First-principles data

hexagonal calcium zinc oxysulfide (P6_3mc, hexagonal) / DFT (r2SCAN) / calculated band-gap energy 3.4 eV [expt.: optical gap = 4.5 eV (the peak of the host exciton's band, not its onset, at 10 K, by luminescence excitation spectroscopy, on a powder)]
hexagonal CsThAu4 (P6/mmm, hexagonal) / r²SCAN+rVV10 / V/N 28 Å³ per atom
Hg2Nb2O7 (Fd-3m) / DFT (r2SCAN) / net magnetic moment μ 0.0 Bohr magnetons per atom
Ni3TiS5 (P3m1) / DFT-PBE / E_form -0.6 eV/atom
monoclinic LuNiF7 (P2_1, monoclinic), non-spin-polarized / r²SCAN+U / calculated smallest direct band-gap energy E_g,dir 1.89 eV
triclinic Sr4ZrTe2O12 (P-1, triclinic) / DFT (r2SCAN) / crystal density 5.64 g/cc / decomposition energy ΔE_d (compound minus competing phases) 12 meV atom⁻¹ / cohesive energy (E_coh) 5.26 eV/atom
rhombohedral Ca3Pb2Bi2O12 (R-3, rhombohedral), (0001) facet / DFT (r2SCAN) / semilocal ionization energy 7.73 eV / χ (semilocal DFT) 5.99 eV
monoclinic ordered Cs0.5Rb0.5LiO (C2/m, monoclinic) / optB86b-vdW / E_form -1.5 eV/atom
orthorhombic Sn2OSe (Pnma, orthorhombic) / hybrid DFT (HSE06) / calculated smallest direct band-gap energy E_g,dir 1.69 eV
triclinic CsAu(IO3)4 (P-1, triclinic) / hybrid DFT (HSE06) / calculated band-gap energy 3.2 eV [expt.: CsAu(IO3)4 (C2): band gap = 2.6 eV]
cubic thallium magnesium fluoride (Pm-3m, cubic) / DFT (r2SCAN) / bulk modulus B_0 80 GPa
trigonal Ac2BrF5 (P-3, trigonal) / DFT (r2SCAN) / V/N 19 Å³ per atom
tetragonal YBi2HO4 (P4/mmm, tetragonal) / hybrid DFT (HSE06) / calculated smallest direct band-gap energy E_g,dir 2.85 eV
monoclinic potassium zinc pyrophosphate (C2, monoclinic) / DFT (r2SCAN) / V/N 16 Å³ per atom [expt.: K2ZnP2O7 (P42/mnm): volume = 14.56 Å³/atom (diffraction)]
KCaAl6Si2 (P4/mmm), (001) surface, another cut / DFT-PBE / surface formation energy 0.4 J/m²
cubic CeTh3 (Pm-3m, cubic) / DFT-PBE / E_form 0.0 eV/atom